CaPtO3 (Cmcm)
functional: PBEsol, quasi-harmonic to first order
mean linear thermal expansion at 300 K by PBEsol: 7.8 10⁻⁶/K
mean linear thermal expansion from 300 to 1000 K by PBEsol: 9.3 10⁻⁶/K
mean Grüneisen parameter at 300 K by PBEsol: 1.34
thermal pressure coefficient at 300 K by PBEsol: 3.72 MPa/K
observed: Grüneisen parameter = 1.16 (291 K, expansion and compression by neutron powder diffraction)

K₈Ba₄Y₄Se₁₁SI₃Br (P2₁/m), gap: HSE06, wavelength: 193, period: 100, width: 30, height: 150
functional: Meep, on r2SCAN with the gap of HSE06
remark: a lower bound
wire-grid extinction ratio at 193 nm: 64.4 dB